Simulation summary

InGa₂As₃ [Imm2, no. 44], (100) slab, 8.1 Å film by HSE06@PBE → calculated band gap 1.63 eV
Sc₂TaNbO₈ [C222, no. 21] by HSE06 → calculated band gap 3.74 eV
ordered W₀.₅Mo₀.₅O₃ [Pm, no. 6] by LDA → calculated band gap 1.29 eV
ZrPtSi2 [Pmn21], (010) surface, 11.5 Å film by PBE → calculated band gap 0.00 eV
SnTe [R3̄m, no. 166] by HSEsol → calculated band gap 0.00 eV; vs measured: SnTe (rock salt, Fm-3m): band gap = 0.18 eV
orthorhombic MgSiN₂, (100) slab, 13.2 Å film by PBEsol → calculated band gap 2.28 eV; vs measured: bulk MgSiN2 (wurtzite-type superstructure, orthorhombic, Pna21): band gap = 5.6 eV (powder, X-ray absorption and emission spectroscopy)
InGaZnO₄ [R3m, no. 160], (112̄0) slab, 5.0 Å film by HSE06+D3(BJ)-ATM → calculated band gap 2.56 eV; vs measured: bulk InGaZnO4 (R-3m): band gap = 3.5 eV (single crystal)
Hf₂TaNbTi₄O₁₆ [Imm2, no. 44] by PBE → calculated band gap 0.00 eV
ordered PbS₀.₅Se₀.₅ [P4/nmm, no. 129], (100) slab, 8.6 Å film by TPSS → calculated band gap 1.24 eV; vs measured: bulk PbS0.5Se0.5 (alloy, Fm-3m): band gap = 0.33 eV (300 K)
ordered Ga₀.₅Al₀.₅N [R3̄m, no. 166], (112̄0) slab, 4.4 Å film by PBE → calculated band gap 0.00 eV
3C-Ag, (110) slab, 17.6 Å film by SCC-DFTB (tight binding) → calculated band gap 0.00 eV; vs measured: bulk Ag (Fm-3m): band gap = 0 eV (a metal, no gap)
Ga2Al3P2As3 [Imm2], (100) surface, 6.0 Å film by HSE06@PBE → calculated band gap 1.01 eV